Simulation summary

We ran a Pourbaix diagram (r2SCAN, with tabulated energies of ions and oxides) on CaPu2O6 (C2/c) (pH: 7) and found that its Pourbaix decomposition energy at pH 7 and 1.23 V is 0.08 eV/atom, its atomic fraction lost to dissolution or gas evolution at pH 7 and 1.23 V (excluding O and H) is 33 % and its V(O-containing solid products)/V(parent) at pH 7, E = 1.23 V is 0.7.
When BaPa2TiN5 (Immm) (pH: 7) is calculated with a Pourbaix diagram (r2SCAN, with tabulated energies of ions and oxides), the Pourbaix decomposition energy at pH 7 and 1.23 V is 3.67 eV/atom, the atomic fraction lost to dissolution or gas evolution at pH 7 and 1.23 V (excluding O and H) is 67 % and the V(O-containing solid products)/V(parent) at pH 7, E = 1.23 V is 1.1.
We ran a Pourbaix diagram (r2SCAN, with tabulated energies of ions and oxides) on LiNi2CuB2 (P6222) (pH: 7) and found that its Pourbaix decomposition energy at pH 7 and 1.23 V is 3.70 eV/atom, its atomic fraction lost to dissolution or gas evolution at pH 7 and 1.23 V (excluding O and H) is 83 % and its V(O-containing solid products)/V(parent) at pH 7, E = 1.23 V is 0.4.
We ran a Pourbaix diagram (r2SCAN, with tabulated energies of ions and oxides) on Th6GeSi2 (I4/mcm) (pH: 7) and found that its Pourbaix decomposition energy at pH 7 and 1.23 V is 10.11 eV/atom, its atomic fraction lost to dissolution or gas evolution at pH 7 and 1.23 V (excluding O and H) is 33 % and its V(O-containing solid products)/V(parent) at pH 7, E = 1.23 V is 1.1.